DFT results

Sr2NiWO6 in No. 12 by r2SCAN+U → max. atomic-sphere spin moment m_s 1.71 μ_B [expt.: Sr2NiWO6 (tetragonal B-site ordered double perovskite, I4/m): ordered moment = 1.9 μB (for Ni, 1.5 K, neutron powder diffraction)]
VRhSb in No. 216 by DFT (r2SCAN) → max. atomic-sphere spin moment m_s 1.73 μ_B